Relaxed structures from a DFT study of Be on Ga's site in Ga2O3 (C2/m)

They can include metastable forms and reference structures, such as a clean host or a free molecule. Learned potentials proposed many of the starting structures, and made any amorphous part.

A periodic cell (BeGa31O48, charge +1, net moment 2 μB), relaxed in DD-RSH-CAM with forces of up to 0.13 eV/Å left:
80
Lattice="7.5168 1.5199 -5.6385 -6.1282 7.5993 -0.0024 4.7396 7.5993 5.6432" pbc="T T T"
O 3.441 6.082 -5.257
Ga 5.205 3.035 -4.638
Ga 5.331 6.071 -4.603
O 7.361 2.902 -4.32
O 1.182 7.739 -4.29
Be 2.123 8.986 -4.214
Ga 2.073 6.169 -3.982
Ga 8.302 4.57 -3.945
O 5.078 4.525 -3.451
O 5.017 1.554 -3.446
O 5.018 7.579 -3.427
O 2.424 9.122 -2.413
O 2.473 3.023 -2.194
O 2.497 6.08 -2.196
O 8.639 7.599 -2.197
O 2.505 12.156 -2.171
Ga 5.452 4.551 -1.659
Ga 5.453 7.582 -1.653
Ga -0.708 9.121 -1.665
Ga 5.454 10.637 -1.665
Ga -0.691 6.095 -1.646
O 0.276 4.566 -1.357
O 0.307 7.623 -1.383
O 6.411 9.11 -1.358
O 0.328 10.621 -1.432
O 6.404 12.163 -1.371
O 6.423 6.067 -1.347
Ga 2.195 4.545 -1.058
Ga 2.179 1.499 -1.007
Ga 8.331 6.113 -1.004
Ga 2.177 7.524 -0.979
Ga 8.31 9.116 -1.049
Ga 2.184 10.707 -0.952
O 4.091 4.555 -0.383
O -2.043 6.088 -0.363
O 4.059 7.626 -0.407
O -2.048 9.115 -0.371
O 10.193 9.146 -0.369
O 4.067 10.608 -0.408
O 4.092 13.687 -0.361
O 2.029 9.122 0.315
O 2.06 3.03 0.375
O 2.045 6.069 0.388
O -4.144 7.58 0.411
O 8.184 7.61 0.386
O 8.121 10.653 0.366
O 2.051 12.171 0.404
Ga 3.945 9.126 1.023
Ga -2.175 10.626 1.035
Ga 3.999 15.242 1.046
Ga 3.939 6.071 1.059
Ga -2.238 7.583 1.051
Ga 3.948 12.207 1.071
O -0.265 10.644 1.331
O -0.262 4.516 1.371
O 5.844 6.096 1.362
O -0.291 7.589 1.352
O 5.836 9.131 1.378
O 5.845 12.216 1.368
Ga 0.683 9.108 1.65
Ga 0.671 6.066 1.669
Ga 6.831 7.616 1.672
Ga 6.782 10.672 1.671
Ga 0.679 12.175 1.686
O 3.618 4.546 2.192
O 3.622 7.617 2.192
O -2.506 9.111 2.2
O 3.645 10.65 2.192
O 3.66 13.732 2.21
O 1.105 9.125 3.432
O 1.116 12.173 3.456
O 1.092 15.206 3.459
Ga 4.035 7.605 3.982
Ga 4.033 10.651 3.986
Ga -2.09 12.159 3.973
O -1.125 13.681 4.257
O 4.977 9.129 4.412
Ga 0.787 10.653 4.595
Ga 0.781 13.691 4.638
O 2.686 10.619 5.278
